DFT results

formula, symmetry, system, method, remark, result, expt.
In8Te3Se3S2, P3m1, +2.4% uniaxial strain along [1-100], PBE+D3(BJ), -, lattice constant a 4.179 Å; lattice constant c 33.46 Å; density 5.336 g/cm³; mean distance to the nearest neighbour 2.708 Å; shortest distance from S to its first shell of neighbours 2.594 Å; longest distance from S to its first shell of neighbours 2.618 Å, -
aluminum indium nitride (AlInN2), No. 129, -, DFT-PBE, -, theoretical smallest direct gap 1.569 eV, "Al0.5In0.5N (alloy, wurtzite, P63mc): optical gap = 2.56 eV (film, sputtered on sapphire, degenerate n-type 10^20-10^21 cm-3, Burstein-Moss shifted)"
intermetallic Ag5NiSn2, No. 25, -, DFT-PBEsol, -, volume 17.2 Å³ per atom, -
Sr2HgB2O6, No. 166, "-3% (0001) biaxial strain, out-of-plane dimension fixed", DFT-PBE, -, "energy relative to the unstrained cell 21.85 meV/atom; mean in-plane stress, positive in tension -9.196 GPa", -
ε-TiH2, No. 139, -, DFT (r2SCAN), -, volume 7.1 Å³ per atom, volume = 7.25 Å³/atom (diffraction)
SnSi3O8, No. 156, -, SevenNet-l3i5 (machine-learned potential), -, volume 19.8 Å³ per atom, -
intermetallic MgBi, No. 187, "+2% (0001) biaxial strain, out-of-plane dimension fixed", DFT-PBEsol, without LO-TO splitting, top optical phonon 185 cm⁻¹, -
cesium cobalt bromide (Cs3CoBr5), No. 140, -, DFT-PBE, -, lattice constant a 9.891 Å; lattice constant c 15.30 Å; density 3.804 g/cm³; mean distance to the nearest neighbour 2.981 Å; shortest distance from Co to its first shell of neighbours 2.400 Å; longest distance from Co to its first shell of neighbours 2.400 Å, "a = 9.619, c = 15.163 Å (tetragonal, Cs3CoCl5 type)"
epsilon-FeSi, No. 198, (111)-plane biaxial strain: +2%, DFT-PBEsol, -, lattice constant a 4.466 Å; density 6.262 g/cm³; mean distance to the nearest neighbour 2.286 Å; shortest distance from Fe to its first shell of neighbours 2.253 Å; longest distance from Fe to its first shell of neighbours 2.771 Å; strain normal to the (111) plane -1.085 %, "unstrained FeSi (B20, P213): a = 4.489 Å (298 K); unstrained FeSi (P213): density = 6.17 g/cm³"
intermetallic Ru6Ir, No. 164, (10-10)-plane biaxial strain: +1.6%, GFN1-xTB (tight binding), -, volume 14.6 Å³ per atom, -
Ni2HfTiO6, R3, +0.8% biaxial strain in the (0001) plane, DFT-PBEsol, -, largest spin moment on one atom 1.523 μB, -
SnGeSb4Te8, -, "2D sheet, +2% in-plane biaxial strain", DFT-PBEsol, -, "energy relative to the unstrained cell 5.262 meV/atom; mean in-plane stress, positive in tension 2.006 N/m", -
Si2N2O, No. 36, "-4.5% (010) biaxial strain, out-of-plane dimension fixed", DFT (r2SCAN), -, theoretical smallest direct gap 6.509 eV, -
magnesium zinc oxide (MgZnO2), No. 156, (0001)-plane biaxial strain: -0.75%, DFT-PBEsol, -, volume 11.8 Å³ per atom, -
In2PSb, R-3m, -, DFT-PBEsol, -, volume 23.8 Å³ per atom, -
AlGe2TaO6, No. 123, -, DFT-PBE, -, theoretical smallest direct gap 1.256 eV, -
scandium aluminum nitride (Sc2AlN3), No. 139, (110)-plane biaxial strain: +2.4%, DFT-PBE, -, volume 11.0 Å³ per atom, -
CuFeF4, Cmmm, -, DFT-PBEsol, -, volume 11.7 Å³ per atom, -
HfTaCSi, No. 160, -, WC, doubtful: it includes the strain energy of another functional's geometry, energy of formation -0.62 eV per atom, -
tungsten molybdenum selenide (WMo3Se8), No. 187, -, DFT (LDA), -, theoretical band gap 0.79 eV, -
2H-AlN, -, (0001)-plane biaxial strain: +1%, DFT-PBE, -, lattice constant a 3.163 Å; lattice constant c 4.996 Å; density 3.144 g/cm³; mean distance to the nearest neighbour 1.916 Å; shortest distance from N to its first shell of neighbours 1.916 Å; longest distance from N to its first shell of neighbours 1.919 Å, "unstrained AlN (wurtzite, P63mc): a = 3.112, c = 4.981 Å, density = 3230 kg/m³, or 3.23 g/cm³ (300 K)"
B20 CoSi, No. 198, (001)-plane biaxial strain: -1%, PW91, -, "energy relative to the unstrained cell 2.888 meV/atom; mean in-plane stress, positive in tension -4.027 GPa", -
Ge7Si, No. 25, (100)-plane biaxial strain: +3%, DFT-PBEsol, -, volume 23.6 Å³ per atom, -
GeSc2SeTe3, -, 2D sheet, DFT-PBEsol, -, mean in-plane Young's modulus of the sheet 83.30 N/m, -
ZnCl2, -, sheet, DFT (LDA), -, mean in-plane Young's modulus of the sheet 43.50 N/m, -
barium silver gold antimonide (Ba2AgAuSb2), No. 187, -, MACE-MPA-0 (machine-learned potential), -, volume 31.7 Å³ per atom, -
BaSnZr2O6, P4/mmm, -, DFT (r2SCAN), doubtful: it includes the strain energy of another functional's geometry, energy of formation -3.07 eV per atom, -
Ge2CO2, -, "sheet, -3% biaxial strain in its plane", PET-MAD-S 1.6 (machine-learned potential), -, lowest optical phonon at the zone centre (negative if imaginary) 171.0 cm⁻¹, -
yttrium aluminum nitride (YAl3N4), No. 221, -, PET-OMAD-S (machine-learned potential), -, energy of formation -1.08 eV per atom, -
BaSrTiPbO6, Pmm2, +0.8% biaxial strain in the (001) plane, DFT-PBE, -, theoretical smallest direct gap 1.436 eV, -
palladium telluride (PdTe2), No. 164, (0001)-plane biaxial strain: +2.4%, DFT-PBE, -, lowest optical phonon at the zone centre (negative if imaginary) 68.21 cm⁻¹, -
magnesium oxide (MgO), No. 136, -2% axial strain in the [001] direction, DFT-PBEsol, -, mean electron mass 0.35 electron masses, -